Calculated properties

When lead monoselenide (Fm-3m) (with the lattice vectors of PbS) is calculated with DFT (r2SCAN), the Voigt–Reuss–Hill shear modulus is 36.82 GPa, the Hill-averaged Young's modulus is 96.15 GPa, the C11 is 209.7 GPa, the C12 is 18.93 GPa and the C44 is 16.98 GPa. In the lab, unstrained PbSe (Fm-3m) shows a Young's modulus of 65.2 GPa (300 K, ultrasonic pulse-echo). In the lab, unstrained PbSe (clausthalite, Fm-3m) shows a shear modulus of 25.9 GPa. In the lab, unstrained PbSe (cubic, Fm-3m) shows a C11 of 124 GPa, a C12 of 19 GPa and a C44 of 16 GPa.
We ran PET-MAD-S 1.6 (machine-learned potential) on InGaAlP3 (P3m1) and found that its Voigt–Reuss–Hill shear modulus is 40.63 GPa, its Hill-averaged Young's modulus is 102.9 GPa, its C11 is 133.5 GPa, its C12 is 46.15 GPa, its C13 is 37.50 GPa and its C33 is 153.2 GPa.
When Mg4GeSiO8 (P3m1) is calculated with SevenNet-l3i5 (machine-learned potential), the Voigt–Reuss–Hill shear modulus is 59.92 GPa, the Hill-averaged Young's modulus is 152.5 GPa, the C11 is 163.5 GPa, the C12 is 75.30 GPa, the C13 is 60.71 GPa and the C33 is 314.8 GPa.
We ran MACE-MPA-0 (machine-learned potential) on CuInSn2 (P-6m2) and found that its Voigt–Reuss–Hill shear modulus is 11.83 GPa, its Hill-averaged Young's modulus is 32.79 GPa, its C11 is 62.91 GPa, its C12 is 44.56 GPa, its C13 is 41.13 GPa and its C33 is 55.53 GPa.
We ran PET-OMat-S (machine-learned potential) on HgAg6Cl8 (Fm-3m) and found that its Voigt–Reuss–Hill shear modulus is 5.35 GPa, its Hill-averaged Young's modulus is 15.27 GPa, its C11 is 41.69 GPa, its C12 is 30.68 GPa, its C13 is 31.31 GPa and its C33 is 41.39 GPa.
When Zn3STe2 (I-4m2) is calculated with Stillinger-Weber (force field), the Voigt–Reuss–Hill shear modulus is 29.19 GPa, the Hill-averaged Young's modulus is 77.69 GPa, the C11 is 133.9 GPa, the C12 is 51.29 GPa, the C13 is 58.44 GPa and the C33 is 92.86 GPa.
We ran SevenNet-l3i5+D3(BJ) (machine-learned potential) on In8Te3Se3S2 (Pm) and found that its Voigt–Reuss–Hill shear modulus is 10.24 GPa, its Hill-averaged Young's modulus is 27.00 GPa and its Poisson's ratio (Hill) is 0.319.
When WGeSi (Pm) is calculated with PET-OMAD-S (machine-learned potential), the Voigt–Reuss–Hill shear modulus is 153.2 GPa and the Hill-averaged Young's modulus is 366.4 GPa.
When Ta2Nb2CrWN6 (P-6) is calculated with PET-OMat-S (machine-learned potential), the Voigt–Reuss–Hill shear modulus is 124.6 GPa, the Hill-averaged Young's modulus is 324.8 GPa, the C11 is 421.1 GPa, the C12 is 219.9 GPa, the C13 is 171.0 GPa and the C33 is 519.0 GPa.
When AlInGa2O6 (P-3m1) is calculated with DFT (PBE), the Voigt–Reuss–Hill shear modulus is 71.43 GPa, the Hill-averaged Young's modulus is 189.3 GPa, the C11 is 273.2 GPa, the C12 is 173.5 GPa and the C13 is 112.0 GPa.
We ran PET-OMat-S (machine-learned potential) on InAl2Sb2As (P3m1) and found that its Voigt–Reuss–Hill shear modulus is 26.00 GPa, its Hill-averaged Young's modulus is 66.07 GPa, its C11 is 83.69 GPa, its C12 is 30.87 GPa, its C13 is 26.10 GPa and its C33 is 99.05 GPa.
When HfTi2TaSi8 (Pm) is calculated with PET-OMAD-S (machine-learned potential), the Voigt–Reuss–Hill shear modulus is 91.32 GPa, the Hill-averaged Young's modulus is 225.0 GPa, the Poisson's ratio (Hill) is 0.232, the longitudinal wave velocity of the polycrystalline aggregate is 6.361 km/s, the aggregate shear-wave velocity VS is 3.759 km/s and the Debye temperature from elastic constants is 507.8 K.
We ran MACE-MPA-0 (machine-learned potential) on Ag2Ga2TeSe3 (Fmm2) and found that its Voigt–Reuss–Hill shear modulus is 13.49 GPa, its Hill-averaged Young's modulus is 36.51 GPa, its Poisson's ratio (Hill) is 0.353, its longitudinal wave velocity of the polycrystalline aggregate is 3.288 km/s, its aggregate shear-wave velocity VS is 1.565 km/s and its Debye temperature from elastic constants is 174.4 K.
When TaNbO4 (P-421m) is calculated with MACE-MPA-0 (machine-learned potential), the Voigt–Reuss–Hill shear modulus is 73.52 GPa, the Hill-averaged Young's modulus is 200.8 GPa, the C11 is 307.5 GPa, the C12 is 222.5 GPa, the C13 is 209.3 GPa and the C33 is 349.6 GPa.
When La4InSnSi4 (P4/m) (with the lattice vectors of La4InSnGe4) is calculated with SevenNet-0 (machine-learned potential), the Voigt–Reuss–Hill shear modulus is 19.18 GPa, the Hill-averaged Young's modulus is 51.26 GPa, the C11 is 61.71 GPa, the C12 is 41.41 GPa, the C13 is 45.55 GPa and the C33 is 92.81 GPa.
We ran MACE-MPA-0 (machine-learned potential) on ScSi2TaO8 (I-4m2) and found that its Voigt–Reuss–Hill shear modulus is 95.43 GPa, its Hill-averaged Young's modulus is 248.0 GPa, its C11 is 363.4 GPa, its C12 is 78.40 GPa, its C13 is 134.9 GPa and its C33 is 456.5 GPa.
We ran MACE-MPA-0 (machine-learned potential) on SrPbO2 (P4/mmm) and found that its Voigt–Reuss–Hill shear modulus is 40.13 GPa, its Hill-averaged Young's modulus is 104.0 GPa, its C11 is 137.9 GPa, its C12 is 55.37 GPa, its C13 is 53.65 GPa and its C33 is 162.1 GPa.
When zinc-blende SiGe (F-43m) is calculated with GFN1-xTB (tight binding), the Voigt–Reuss–Hill shear modulus is 39.02 GPa, the Hill-averaged Young's modulus is 100.0 GPa, the C11 is 114.3 GPa, the C12 is 57.39 GPa and the C44 is 48.20 GPa.
When IrPtSi2 (Pmc21) is calculated with PET-OMat-S (machine-learned potential), the Voigt–Reuss–Hill shear modulus is 84.21 GPa, the Hill-averaged Young's modulus is 221.0 GPa, the Poisson's ratio (Hill) is 0.312, the longitudinal wave velocity of the polycrystalline aggregate is 4.995 km/s, the aggregate shear-wave velocity VS is 2.611 km/s and the Debye temperature from elastic constants is 353.4 K.
When NbTaC (P3m1) is calculated with SevenNet-l3i5 (machine-learned potential), the Voigt–Reuss–Hill shear modulus is 89.30 GPa, the Hill-averaged Young's modulus is 237.8 GPa, the C11 is 352.2 GPa, the C12 is 146.3 GPa, the C13 is 175.9 GPa and the C33 is 437.5 GPa.
When bismuth orthoarsenate (Cmmm) is calculated with MACE-MPA-0 (machine-learned potential), the Voigt–Reuss–Hill shear modulus is 62.73 GPa, the Hill-averaged Young's modulus is 166.4 GPa, the Poisson's ratio (Hill) is 0.326, the longitudinal wave velocity of the polycrystalline aggregate is 5.793 km/s, the aggregate shear-wave velocity VS is 2.942 km/s and the Debye temperature from elastic constants is 414.5 K.
When HfZr3O8 (C222) is calculated with SevenNet-l3i5 (machine-learned potential), the Voigt–Reuss–Hill shear modulus is 39.17 GPa, the Hill-averaged Young's modulus is 109.4 GPa, the Poisson's ratio (Hill) is 0.397, the longitudinal wave velocity of the polycrystalline aggregate is 6.476 km/s, the aggregate shear-wave velocity VS is 2.677 km/s and the Debye temperature from elastic constants is 368.3 K.
We ran DFT (LDA) on elemental silicon (Ia-3) and found that its Voigt–Reuss–Hill shear modulus is 67.75 GPa, its Hill-averaged Young's modulus is 163.7 GPa, its energy relative to the diamond cubic phase is 135.4 meV per atom, its Poisson's ratio (Hill) is 0.208, its Vickers hardness (empirical model) is 10.23 GPa and its longitudinal wave velocity of the polycrystalline aggregate is 8.341 km/s. When Si (Fd-3m) is measured, the shear modulus is 66.5 GPa, the Young's modulus is 160 GPa (roughly), the Poisson's ratio is 0.22 (298 K) and the longitudinal speed of sound is 8.99 km/s (single crystal). When Si (diamond, Fd-3m) is measured, the Knoop hardness is 1150 kgf/mm² (300 K).
When In2CN (P4/mmm) is calculated with PET-MAD-S 1.6 (machine-learned potential), the Voigt–Reuss–Hill shear modulus is 82.62 GPa, the Hill-averaged Young's modulus is 211.1 GPa, the C11 is 252.8 GPa, the C12 is 117.0 GPa, the C13 is 108.8 GPa and the C33 is 251.1 GPa.